At the PBE level, orthorhombic perovskite strontium tin oxide(0 0 1) [Pnma] (slab thickness = 5.8 Å) shows a CBM depth below vacuum of 3.32 eV.
According to PBE, chalcopyrite cadmium silicon diarsenide(1 1 0) [I-42d] (slab thickness = 4.2 Å) has a CBM depth below vacuum of 4.33 eV. Experimentally, CdSiAs2 (chalcopyrite, I-42d) has an electron affinity of 3.85 eV.
At the PBE0@PBE level, CaMg2Bi2(0001) [P-3m1] (slab thickness = 7.6 Å) shows a CBM depth below vacuum of 2.63 eV.
At the PBE level, the (11-20) surface of CdZnSeTe [R3m] (8.4 Å film) shows a CBM depth below vacuum of 3.74 eV.
According to PBE+D3(BJ), a freestanding sheet of BiSbSe2Te [C2/m] (2-layer) has a CBM depth below vacuum of 4.74 eV.
According to r2SCAN, the (1 0 0) facet of ThGeO4 (thorium orthogermanate) [I4_1/amd] (slab thickness = 10.9 Å) has a CBM depth below vacuum of 2.92 eV.
According to PBEsol, the (100) surface of Zn2SeS [Pmn21] (5.8 Å film) has a CBM depth below vacuum of 3.52 eV.
According to PBE, the (11-20) facet of AgBiS2 (silver bismuth sulphide) [R-3m] (slab thickness = 8.1 Å) has a CBM depth below vacuum of 3.75 eV.
According to LDA, a freestanding sheet of CuTe2Cl [P2_1/c] (1-layer slab) has a CBM depth below vacuum of 4.42 eV.
According to HSE06@PBE, a freestanding sheet of Bi2Te3 (dibismuth tritelluride) has a CBM depth below vacuum of 4.10 eV.
At the r2SCAN level, a sheet of Ge4H (with Br for the outermost H) shows a CBM depth below vacuum of 5.43 eV.
According to r2SCAN, the (11-20) surface of SbAs [R3m] (6.1 Å film) has a CBM depth below vacuum of 4.53 eV.
According to PW91, ordered In0.5Ga0.5P0.5Sb0.5(11-20) [R3m] (slab thickness = 4.2 Å) has a CBM depth below vacuum of 3.53 eV.
According to HSE06, rock-salt scandium(III) nitride(0 0 1) (slab thickness = 4.5 Å) has a CBM depth below vacuum of 2.37 eV.
At the PBEsol level, β-silver aluminium oxide(0 1 0) (slab thickness = 6.9 Å) shows a CBM depth below vacuum of 5.05 eV.
At the HSE06 level, the (110) surface of rock-salt MgSe [Fm-3m] (7.8 Å film) shows a CBM depth below vacuum of 3.54 eV.
At the LDA level, the (0001) facet of K3P (tripotassium phosphide) [P6_3/mmc] (slab thickness = 19.4 Å) shows a CBM depth below vacuum of 2.02 eV.
According to rev-vdW-DF2, a sheet of Sn2Ge2S3Te [Pm] (1 layer) (remark: doubtful) has a CBM depth below vacuum of 4.39 eV.
At the PBEsol level, Ga2SiTe(11-20) [P3m1] (slab thickness = 8.3 Å) shows a CBM depth below vacuum of 4.06 eV.
According to LDA, Ga2AlAs3(11-20) [P3m1] (slab thickness = 4.1 Å) has a CBM depth below vacuum of 3.73 eV.
According to optB88-vdW, ordered Hf0.5Ti0.5O2(0 0 1) [C2/m] (slab thickness = 13.0 Å) has a CBM depth below vacuum of 5.38 eV.
According to PBEsol, In2AlAsSb2(11-20) [P3m1] (slab thickness = 6.7 Å) has a CBM depth below vacuum of 4.46 eV.
At the HSE06@PBE level, zinc-blende cadmium(II) telluride(1 1 0) [F-43m] (slab thickness = 9.1 Å) shows a CBM depth below vacuum of 3.55 eV. Experimentally, CdTe (F-43m) has an electron affinity of 4.28 eV.
According to r²SCAN+rVV10, a freestanding sheet of GeBi2Te4 [R-3m] (2-layer) has a CBM depth below vacuum of 4.18 eV.